Computed values

infinite-layer CaCuO2 | SevenNet-0 (machine-learned potential) | atomic volume 12 Å^3/atom
R-phase bismuth iron oxide, -1% biaxial strain parallel to (10-10) | PBE (remark: not the ground state) | atomic volume 12 Å^3/atom; vs lab value: unstrained BiFeO3 (R3c): volume 12.40 Å³/atom (10 K, diffraction)